[LAK] ordered Mo0.5W0.5O3 [#99], +2.25% (001) biaxial strain: average volume per atom = 14.7 Å3/atom
[DFT-PBE] CdZn5S3Se3 [#156], +1.5% shear deformation between [1-100] and [11-20]: electron effective mass m* = 0.12 mₑ
[SCAN] indium(III) phosphide: average volume per atom = 25.4 Å3/atom; vs experiment: volume = 25.41 Å³/atom (diffraction)
[DFT-PBE] HfZr4CN4 [#160], -3% (0001) biaxial strain: near-Fermi-level density of states (DOS, window half-width ≈ 0.2 eV) = 0.297 states/eV per atom, strain energy per atom = 33.44 meV per atom, mean in-plane stress σ∥ (positive = tensile) = -15.16 GPa
[DFT (LDA)] ordered Ge1.5Si1.5N4 [#146]: computed minimum vertical band gap = 3.610 eV
[HSE06@PBE] germanium [#96]: computed VBM–CBM gap = 0.67 eV
[DFT-PBEsol] tantalum cobalt nickel silicide (TaCoNiSi2) [#119]: heat of formation = -0.56 eV/atom
[r2SCAN+D4] AgAuO [Cmme], +2.4% uniaxial strain along [100]: average volume per atom = 17.4 Å3/atom
[DFT-r2SCAN] eta2-AlCu [C2/m]: average volume per atom = 13.7 Å3/atom; vs experiment: volume = 14.03 Å³/atom (diffraction)
[DFT-PBEsol] AgHg2GaS4 [Pmn21]: heat of formation = -0.37 eV/atom
[DFT-PBEsol] hafnium zirconium niobium oxide (HfZr2NbO8) [#115], -1% (110) biaxial strain: strain energy per atom = 3.138 meV per atom, mean in-plane stress σ∥ (positive = tensile) = -4.407 GPa
[DFT-r2SCAN] fluorite-type nickel disilicide, +3% strain along [001], no Poisson relaxation: near-Fermi-level density of states (DOS, window half-width ≈ 0.2 eV) = 0.278 states/eV per atom, average Fermi velocity = 6.843 10⁵ m/s, strain energy per atom = 6.767 meV per atom, uniaxial stress σ (positive in tension) = 5.767 GPa
[DFT-PBEsol] ordered CsCl0.5Br0.5 [#12] (remark: doubtful): mh* (harmonic average over directions) = 2.256 mₑ
[DFT-HSE06] wurtzite AlAs [P63mc], on the lattice of GaAs: computed minimum vertical band gap = 2.553 eV; vs experiment: unstrained AlAs (F-43m): smallest direct gap = 2.9 eV (300 K)
[DFT-r2SCAN] hafnium niobium nitride (Hf2NbN3) [#139], -2.4% strain applied along the [001] axis: near-Fermi-level density of states (DOS, window half-width ≈ 0.2 eV) = 0.321 states/eV per atom, strain energy per atom = 12.29 meV per atom, uniaxial stress σ (positive in tension) = -15.03 GPa
[DFT-PBE] hafnium titanium nitride (HfTiN) [#65]: a = 7.036 Å, lattice constant b = 7.544 Å, c-axis lattice parameter = 3.152 Å, D_calc = 9.543 g/cc, average nearest-neighbor distance ⟨dNN⟩ = 2.140 Å
[PBE+D3(BJ)] copper gallium bromide (CuGaBr4) [#12], +1% strain along [010], no Poisson relaxation: strain energy per atom = 0.292 meV per atom
[DFT-PBEsol] W3S4Se2, free-standing 2D crystal, uniaxial Δa/a0 = -1.5%, with a the shortest lattice vector: computed VBM–CBM gap = 1.82 eV
[PET-OMat-S (machine-learned potential)] alpha-thallium metal: average volume per atom = 31.5 Å3/atom; vs experiment: volume = 28.04 Å³/atom (5 K, diffraction)
[DFT-r2SCAN] intermetallic Ag4PdCuSn2 [#6], +1.5% (001) biaxial strain: near-Fermi-level density of states (DOS, window half-width ≈ 0.2 eV) = 0.290 states/eV per atom
[DFT (LDA)] tungsten disulphide [#205]: average volume per atom = 16.4 Å3/atom; vs experiment: WS2 (R3m): volume = 17.74 Å³/atom (diffraction)
[DFT-PBE] copper bismuth chloride (CuBiCl4) [#12]: electron effective mass m* = 0.70 mₑ
[DFT-PBEsol] ordered AlAs0.5Sb0.5 [#160], +2.4% shear deformation between [0001] and [1-100]: average nearest-neighbor distance ⟨dNN⟩ = 2.516 Å, min. As–1NN distance = 2.466 Å, longest As–neighbour distance in the first coordination sphere = 2.536 Å
[DFT-PBE] barium tin nitride (BaSnN3) [#221]: a = 4.295 Å, D_calc = 6.248 g/cc, average nearest-neighbor distance ⟨dNN⟩ = 2.325 Å, min. N–1NN distance = 2.147 Å, longest N–neighbour distance in the first coordination sphere = 2.147 Å